First-principles data

Calculations on bixbyite lanthana with DFT (r2SCAN) yield a hole effective mass including the polaron correction of 8.3 mₑ.

Calculations on electrons in Ge3Si13 (P1) with HSE06 with spin–orbit coupling yield a (PF/τ)_max (600 K, abs(S) ≥ 100 μV/K) of 43 ×10¹⁰ W/(m K² s).

Calculations on Sc2RhPt (P4/mmm) with DFT (r2SCAN) yield an electric field gradient Vzz at Pt of -1.90 ×10²¹ V/m² and an EFG asymmetry parameter η at the Pt site of 0.00.

Calculations on Au2CuPt (P4/mmm) with DFT (r2SCAN) yield an electric field gradient Vzz at Pt of -6.08 ×10²¹ V/m² and an EFG asymmetry parameter η at the Pt site of 0.00.

With r2SCAN with spin–orbit coupling, we obtain for Ag2SnF6 (P42/mnm) (remark: The undoped crystal's own electrons and holes change the coefficient by 10 μV/K or more up to 10¹⁸ per cm³ at 900 K, and the second set's often at heavier doping and lower temperature too. Those values hang on the gap, and on giving electrons and holes the same relaxation time. r2SCAN usually makes a gap too narrow. HSE06 gives these bands a gap of 3.17 eV; The holes are so heavy that they may hop rather than move in bands, which the calculation assumes) an intrinsic carrier concentration at 900 K of 1.3e+16 cm⁻³.

With DFT (r2SCAN), we obtain for the 6H-SiC(000-1)–LaCo5 interface an interfacial energy σ of 1.33 J/m².

Calculations on Ba2P (Cmce) with r2SCAN+rVV10 yield a free-carrier plasma frequency of 0.88 eV, a Fermi-surface rms average of vF of 2.52 ×10⁵ m/s, a product of resistivity and mean free path of 188 ×10⁻¹⁶ Ω m², a lowest Drude plasma frequency of 0.33 eV, a plasma frequency along the direction where it is highest of 1.40 eV and a ρ × λ (best axis) of 83.4 ×10⁻¹⁶ Ω m².

Calculations on ZrBrCl2 (Amm2) with r2SCAN+rVV10 shifted to the HSE06 gap yield an index of refraction at 589 nm of 1.54.

With r2SCAN with spin–orbit coupling, we obtain for AuPd9Fe2 (P4/mmm) an orbital moment of Fe for c-axis magnetisation of 0.064 Bohr magnetons and an orbital magnetic moment of iron with spins along the a axis of 0.064 Bohr magnetons.

With r2SCAN+rVV10, we obtain for the Au(110)–single-layer ZrSe2 interface a vacuum level (VL) shift due to the added sheet of 0.032 eV.

With r2SCAN+rVV10, we obtain for ScAuLa2Te5 (Cmc21) an electric field gradient Vzz at Au of 12.7 ×10²¹ V/m², an EFG asymmetry parameter η at the Au site of 0.49, a magnitude of the Au quadrupole coupling constant of 168 MHz and a highest nuclear quadrupole resonance frequency of gold of 87.5 MHz.

With GW (G0W0@r2SCAN), we obtain for ZnO (R3m) a calculated band gap Eg of 3.07 eV. Experiment gives ZnO (P63mc) a band gap of 3.37 eV (powder, 10 K, photoluminescence).

Calculations on O on the Sn site in antiperovskite SnCa3O with hybrid DFT (HSE06) (remark: further charges may be stable) yield a (0/+) defect level above the top of the valence band of 0.30 eV and a (0/+) defect level below the bottom of the conduction band of 0.07 eV.

Calculations on the β-Ga2O3(-201)–Dy interface with r2SCAN with HSE06 band edges (remark: this method failed its lab check; 4f levels left out) yield an n-type SBH of -0.09 eV and a p-type SBH of 4.28 eV.

With DFT (r2SCAN), we obtain for Ni3Sr2N2 (Cmce) an energy above hull (E_hull) of 22 meV atom⁻¹.

Calculations on a neutral Bi vacancy in Sr6BiAl(BO3)6 (R-3) (Bi-rich) with DFT (r2SCAN) (remark: ends as Sr on Bi's site beside a vacancy of Sr) yield a ΔM_tot of 1 Bohr magnetons.

Calculations on FeMn2O4 (C2/c) with r2SCAN+U yield a calculated min. direct gap of 1.11 eV.

With r2SCAN with HSE06 band edges, we obtain for an interstitial Cu atom in CaF2 (calcium fluoride) (Fm-3m) a (2+/3+) defect level above the top of the valence band of 0.38 eV.

With r2SCAN shifted to the HSE06 gap, we obtain for Ra2YbRuO6 (Fm-3m) an α at 589 nm (direct transitions only) of 0.00 per μm and a maximum theoretical PV efficiency for a 0.5-micrometer-thick absorber (direct absorption only) of 16.3 %.

With DFT (r2SCAN), we obtain for OsTiP (P-62m) an electric field gradient Vzz at Os of 3.17 ×10²¹ V/m² and an EFG asymmetry parameter η at the Os site of 0.34.

Calculations on Cu4NiSe4 (I-42m) with r2SCAN with spin–orbit coupling yield an orbital contribution to the Ni magnetic moment with spins oriented along [0 −0.10 1] of 0.103 Bohr magnetons.

Calculations on Sr3BaSi2 (Pmc21) with HSE06 with spin–orbit coupling yield a thermopower S (undoped, a direction, 300 K) of -32 uV/K.

Calculations on AuTh (Cmcm) with DFT (r2SCAN) yield a total DOS at the Fermi energy calculated with SOC of 0.77 per eV per atom.

Calculations on F replacing Se in SnGa4Sb2Se (I-42m) with hybrid DFT (HSE06) yield a (-/+) defect level above the top of the valence band of 0.16 eV and a (-/+) defect level below the bottom of the conduction band of 0.51 eV.

Calculations on Co2ZrGe2 (I4/mmm) with r2SCAN with spin–orbit coupling yield a m_orb(Co) for M ∥ [110] of 0.046 Bohr magnetons and an orbital moment of Co for c-axis magnetisation of 0.044 Bohr magnetons.

Calculations on IrBa6S2I3 (C2/m) with r2SCAN+rVV10 yield an energy above hull (E_hull) of 4 meV atom⁻¹, a cohesive energy of the solid of 4.31 eV per atom, a volumetric mass density of 5.30 g/cm^3 and a heat of formation with spin-orbit effects included of -1.679 eV per atom.

With r2SCAN with spin–orbit coupling, we obtain for WMnF6 (R-3) an orbital moment of Mn for c-axis magnetisation of 0.008 Bohr magnetons and an orbital moment of W for c-axis magnetisation of -0.229 Bohr magnetons.

Calculations on ScIrAl5 (P4/mmm) with DFT (r2SCAN) yield an electric field gradient Vzz at Ir of 8.20 ×10²¹ V/m² and an EFG asymmetry parameter η at the Ir site of 0.00.

With r2SCAN with spin–orbit coupling, we obtain for Ga2CuPd4Cr (P4/mmm) a MAE per unit volume of 0.041 MJ/m³ and a MCA energy of 0.029 meV per magnetic atom.

With r2SCAN with spin–orbit coupling, we obtain for Al2FeB2 (P4/mbm) an orbital magnetic moment of iron with spins along the a axis of 0.015 Bohr magnetons.